Relaxed structures from a DFT study of Ru on Zn's site in ZnS (F-43m)

They can include metastable forms and reference structures, such as a clean host or a free molecule. Learned potentials proposed many of the starting structures, and made any amorphous part.

A periodic cell (RuS27Zn26, net moment 4 μB), relaxed in HSE06:
54
Lattice="-8.0852 0 8.0852 0 8.0852 8.0852 -8.0852 8.0852 0" pbc="T T T"
Zn -5.377 5.379 0.006
Zn -2.702 0.006 2.702
Zn -5.388 2.691 2.699
Zn -8.079 5.379 2.708
S -4.042 4.04 4.043
S -6.736 6.739 4.036
S -9.429 9.428 4.039
Zn -5.383 0.006 5.383
Zn -8.08 2.712 5.383
Zn -2.697 2.691 5.387
Zn -10.778 5.393 5.392
Zn -5.386 5.403 5.386
Zn -0.006 5.38 5.378
Zn -8.084 8.089 5.389
S -6.732 4.049 6.733
S -9.432 6.737 6.739
S -4.035 6.739 6.737
S -12.131 9.429 6.74
S -6.737 9.431 6.739
S -9.436 12.121 6.735
Zn -10.786 2.711 8.09
Zn -5.383 2.713 8.08
Zn -8.085 5.394 8.085
Zn -2.707 5.381 8.08
Zn -10.783 8.089 8.087
Zn -5.388 8.089 8.083
Zn -8.085 10.785 8.085
Ru -8.082 16.152 8.087
S -9.437 4.049 9.438
S -12.134 6.739 9.435
S -6.737 6.738 9.433
S -9.432 9.431 9.433
S -4.038 9.429 9.432
S -12.128 12.125 9.433
S -6.732 12.12 9.438
S -14.799 9.481 9.457
S -9.469 14.77 9.472
Zn -8.091 2.713 10.788
Zn -10.784 5.403 10.785
Zn -5.392 5.394 10.778
Zn -13.472 8.097 10.783
Zn -8.087 8.089 10.781
Zn -10.78 10.786 10.779
S -9.433 6.739 12.136
S -12.127 9.437 12.129
S -6.739 9.428 12.133
S -14.821 12.125 12.128
S -9.433 12.124 12.13
S -12.127 14.819 12.128
Zn -10.782 8.097 13.473
Zn -13.476 10.786 13.476
S -9.454 9.478 14.801
S -12.125 12.124 14.823
S -14.783 14.769 14.786

A periodic cell (RuS27Zn26, net moment 2 μB), relaxed in HSE06:
54
Lattice="-8.0852 0 8.0852 0 8.0852 8.0852 -8.0852 8.0852 0" pbc="T T T"
Zn -2.658 0.017 2.665
Zn -5.391 2.683 2.713
Zn -0.016 2.719 2.719
Zn -8.056 5.405 2.688
Zn -2.715 5.387 2.693
Zn -5.388 8.089 2.717
S -4.054 4.031 4.057
S -6.734 6.735 4.06
S -9.435 9.43 4.056
Zn -10.775 5.405 5.38
Zn -5.399 5.383 5.412
Zn -0.029 5.364 5.361
Zn -8.085 8.092 5.403
Zn -10.811 10.763 5.408
S -6.748 4.025 6.749
S -9.437 6.736 6.744
S -4.042 6.735 6.737
S -6.731 9.435 6.739
S -9.445 12.106 6.733
S -12.165 9.412 6.755
Ru -8.025 0.02 8.042
Zn -8.093 5.389 8.09
Zn -2.666 5.419 8.071
Zn -10.794 8.085 8.09
Zn -5.386 8.094 8.087
Zn -13.487 10.788 8.119
Zn -8.085 10.785 8.087
Zn -5.38 13.45 8.09
S -9.445 4.039 9.435
S -12.146 6.73 9.434
S -6.739 6.736 9.427
S -9.437 9.426 9.427
S -4.038 9.433 9.433
S -6.728 12.106 9.441
S -12.104 12.15 9.419
S -9.338 14.866 9.367
S -14.822 9.45 9.501
Zn -5.383 5.404 10.768
Zn -8.092 8.087 10.777
Zn -10.779 10.791 10.771
S -9.446 6.728 12.118
S -12.118 9.443 12.12
S -6.75 9.416 12.141
S -14.809 12.136 12.118
S -9.43 12.148 12.104
S -12.109 14.84 12.106
Zn -10.789 8.092 13.464
Zn -13.473 10.786 13.467
Zn -8.107 10.794 13.466
Zn -13.498 16.143 13.482
S -9.475 9.452 14.8
S -12.12 12.132 14.802
S -14.842 14.737 14.822
Zn -10.791 10.795 16.16

A periodic cell (RuS27Zn26, net moment 2 μB), relaxed in DD-RSH-CAM with forces of up to 0.11 eV/Å left:
54
Lattice="-8.0852 0 8.0852 0 8.0852 8.0852 -8.0852 8.0852 0" pbc="T T T"
Zn -5.396 5.377 0.025
Zn -8.054 5.376 2.695
Zn -2.702 5.395 2.696
S -4.042 4.03 4.044
S -6.727 6.735 4.04
S -9.426 9.42 4.029
Zn -8.09 2.725 5.38
Zn -10.78 5.406 5.39
Zn -5.384 5.394 5.39
Zn -0.031 5.374 5.388
Zn -8.08 8.087 5.384
Zn -10.797 10.75 5.379
S -6.737 4.049 6.739
S -9.433 6.745 6.739
S -4.031 6.737 6.731
S -12.15 9.418 6.747
S -6.731 9.426 6.735
S -9.444 12.087 6.728
Ru -8.077 0.018 8.087
Zn -10.784 2.722 8.076
Zn -5.386 2.722 8.095
Zn -8.086 5.402 8.085
Zn -2.687 5.38 8.06
Zn -10.79 8.087 8.091
Zn -5.381 8.087 8.08
Zn -8.085 10.769 8.085
S -9.433 4.05 9.433
S -12.138 6.737 9.441
S -6.736 6.744 9.433
S -9.437 9.425 9.437
S -4.02 9.419 9.425
S -12.115 12.147 9.436
S -6.725 12.087 9.444
S -9.364 14.788 9.377
S -14.799 9.478 9.471
Zn -10.742 16.152 10.745
Zn -8.083 2.728 10.793
Zn -5.389 5.407 10.78
Zn -13.474 8.105 10.786
Zn -8.091 8.086 10.787
Zn -10.781 10.787 10.78
Zn -5.375 10.75 10.792
S -9.442 6.735 12.133
S -12.126 9.444 12.129
S -6.744 9.42 12.144
S -14.816 12.146 12.14
S -9.437 12.146 12.116
S -12.126 14.843 12.128
Zn -10.779 8.107 13.473
Zn -13.474 10.787 13.475
Zn -13.513 16.15 13.508
S -9.454 9.476 14.793
S -12.137 12.146 14.819
S -14.885 14.78 14.876

A periodic cell (RuS27Zn26, net moment 4 μB), relaxed in DD-RSH-CAM:
54
Lattice="-8.0852 0 8.0852 0 8.0852 8.0852 -8.0852 8.0852 0" pbc="T T T"
Zn -2.709 2.716 0.009
Zn -5.372 5.373 0.011
Zn -2.7 0.002 2.701
Zn -5.387 2.689 2.698
Zn -0.009 2.717 2.71
Zn -8.075 5.375 2.712
Zn -2.7 5.399 2.7
S -4.042 4.038 4.043
S -6.735 6.741 4.041
S -9.432 9.427 4.041
Zn -5.385 0.001 5.384
Zn -8.076 2.716 5.376
Zn -2.698 2.689 5.387
Zn -10.779 5.397 5.391
Zn -5.385 5.399 5.385
Zn -0.01 5.376 5.374
Zn -8.084 8.088 5.39
S -6.734 4.052 6.734
S -9.433 6.739 6.738
S -4.039 6.741 6.736
S -12.13 9.427 6.737
S -6.735 9.43 6.737
S -9.435 12.117 6.735
Zn -5.375 2.718 8.076
Zn -8.085 5.397 8.085
Zn -2.711 5.375 8.075
Zn -10.782 8.088 8.086
Zn -5.389 8.089 8.085
Zn -8.085 10.779 8.085
Ru -8.082 16.158 8.087
S -9.436 4.052 9.437
S -12.13 6.741 9.436
S -6.737 6.739 9.433
S -9.434 9.429 9.434
S -4.039 9.427 9.435
S -12.128 12.128 9.439
S -6.734 12.116 9.437
S -14.787 9.496 9.467
S -9.471 14.759 9.472
Zn -5.391 5.397 10.779
Zn -13.469 8.096 10.787
Zn -8.086 8.088 10.78
Zn -10.779 10.785 10.779
S -9.434 6.741 12.131
S -12.126 9.44 12.129
S -6.737 9.427 12.131
S -14.816 12.128 12.127
S -9.438 12.127 12.13
S -12.127 14.82 12.128
Zn -10.785 8.096 13.47
Zn -13.476 10.785 13.476
S -9.466 9.494 14.791
S -12.125 12.126 14.817
S -14.78 14.758 14.786

A periodic cell (RuS27Zn26, charge +1, atomic moments summing to 0.8 μB), relaxed in r2SCAN with forces of up to 0.14 eV/Å left:
54
Lattice="-8.0852 0 8.0852 0 8.0852 8.0852 -8.0852 8.0852 0" pbc="T T T"
Zn -5.373 5.399 0.031
Zn -2.699 0.047 2.708
Zn -5.386 2.706 2.693
Zn -8.046 5.4 2.711
Zn -2.681 5.352 2.689
Zn -8.09 10.781 2.723
Zn -5.326 8.026 2.759
S -4.038 4.027 4.052
S -6.726 6.726 4.072
S -9.417 9.425 4.06
Zn -2.742 8.039 5.336
Zn -5.375 0.05 5.382
Zn -10.771 5.412 5.397
Zn -5.391 5.363 5.41
Zn -0.024 5.403 5.383
Zn -8.077 8.087 5.413
Zn -10.77 10.79 5.398
Zn -5.396 10.782 5.397
S -9.423 6.727 6.748
S -4.055 6.73 6.739
S -6.735 9.437 6.744
S -9.42 12.136 6.749
S -6.746 4.004 6.753
S -12.11 9.428 6.752
Ru -8.091 0.076 8.08
Zn -8.083 5.382 8.089
Zn -2.695 5.407 8.063
Zn -10.76 8.085 8.092
Zn -5.403 8.088 8.086
Zn -13.451 10.781 8.084
Zn -8.082 10.782 8.091
Zn -2.723 10.786 8.081
S -9.417 3.999 9.421
S -12.098 6.722 9.443
S -6.741 6.728 9.429
S -9.428 9.434 9.436
S -4.046 9.428 9.426
S -12.115 12.141 9.434
S -6.735 12.136 9.432
S -9.367 14.894 9.393
S -14.786 9.347 9.47
Zn -5.394 5.408 10.775
Zn -8.085 8.086 10.768
Zn -10.77 10.784 10.772
S -9.434 6.725 12.108
S -6.739 9.431 12.116
S -12.123 9.455 12.129
S -14.817 12.14 12.138
S -9.438 12.148 12.114
S -12.126 14.838 12.129
Zn -8.075 10.8 13.434
S -9.465 9.387 14.773
S -12.135 12.143 14.814
S -14.864 14.89 14.882
